## Ge2TeSe2 in Cc, gap: HSE06, wavelength: 589, thickness: 500
r²SCAN+rVV10 with independent particles and HSE06's gap results
spread of the onset of absorption between polarisations: 0.27 eV
absorption coefficient at 589 nm: 3.62 per μm
limiting solar efficiency of a film 500 nm thick: 23.1 %
electronic permittivity by independent particles: 7.36

## intermetallic AuTl₈(100) in No. 139
DFT-PBEsol results
work function: 3.7 eV

## aluminum telluride (AlTe) in No. 187
DD-r²SCANH with spin-orbit coupling results
excess of the least direct gap over the band gap by DD-r2SCANH: 0.93 eV

## silver magnesium aluminum sulfide (AgMg₂AlS₄) in No. 121
strained cells' stresses (r²SCAN) results
longitudinal modulus, as AMSET was given it: 93 GPa

## ordered Hf₀.₅Ti₀.₅O₂ in No. 18
r²SCANh results
formation energy: -3.6 eV per atom
observed: HfTiO4 (orthorhombic alpha-PbO2 type, disordered, Pbcn): formation enthalpy = -2034 kJ/mol, or -3.513 eV/atom (powder, 298 K, oxide-melt solution calorimetry with tabulated oxide enthalpies)

## yttrium platinum oxide (Y₂Pt₂O₇) in No. 227, (331) face
DFT-r2SCAN results
remark: may be polar
surface energy: 1.9 J/m²

## Al2MoO6 in P42/mnm
DD-RSH-CAM with spin-orbit coupling results
calculated band gap: 3.0 eV

## orthorhombic InS, species: S
HSE06+D3 results
energy to give off solid S: 1.32 eV per S atom
mass that the first step gives off as S: 21.8 %

## Na2HgGeTe4 in I-4, temperature: 300
Boltzmann equation in the hybrid HSE06 results
mean width of the phonons, as a share of their frequency, in HSE06 at 300 K: 15.9 %

## Sc₃AsTe₃ in No. 11
DFT-r2SCAN results
density: 5.19 g/cm³
energy above competing phases: 52 meV/atom
cohesive energy: 4.54 eV/atom
states at Fermi level: 0.10 per eV per atom

## Cs2GeSe3 in C2/m
r²SCAN+rVV10 results
formation energy: -1.1 eV per atom

## patronite VS₄
Boltzmann equation in r²SCAN+rVV10 results
share of the lattice thermal conductivity that is tunnelling between modes at 300 K by the Boltzmann equation in r2SCAN: 3.00 %
mean width of the phonons, as a share of their frequency, at 300 K by the Boltzmann equation in r2SCAN: 1.10 %